Calculated properties

FeB₂ in Pnma, under biaxial strain of -2% in the (010) plane by PET-OMat-S+D3(BJ) (machine-learned potential) => V/N 6.8 Å3/atom [experiment: unstrained FeB2 (P6/mmm): volume = 8.12 Å³/atom (diffraction)]
AuBiOSe in R3m by DFT-PBE => V/N 20.3 Å3/atom
TaPt₃S₆Se₂ in P2/m, under biaxial strain of -2% in the (100) plane by PBE+D3(BJ) => V/N 18.7 Å3/atom
Ag₂Se in I4/mmm, under biaxial strain of -1% in the (001) plane by DFT-PBE => V/N 22.3 Å3/atom [experiment: unstrained Ag2Se (P212121): volume = 19.80 Å³/atom (diffraction)]
CuPt-ordered InP₀.₅As₀.₅ in R3m, [0001] axis strained uniaxially by +1% by PBE+SOC => V/N 28.1 Å3/atom
NbMo3Si3Ge in Pm by DFT-PBE => V/N 15.7 Å3/atom
PbVCSn in P3m1 by DFT-PBE => V/N 21.1 Å3/atom
Ta₂WCo₉ in R3m, [11-20] axis strained uniaxially by -0.75% by EAM (force field) => V/N 12.2 Å3/atom
RbTaF3 in Pm-3m by DFT-PBE (remark: doubtful: a missing or small moment may come from starting with too little spin, or none) => V/N 16.6 Å3/atom
K₂OsCl₄Br₂ in Imm2, at a pressure of 1 GPa by DFT-PBE => V/N 27.5 Å3/atom
Pb2SnTiO6 in P4/mmm by DFT-PBE => V/N 13.2 Å3/atom
SnGe₄C in P2₁ by DFT-r2SCAN => V/N 20.0 Å3/atom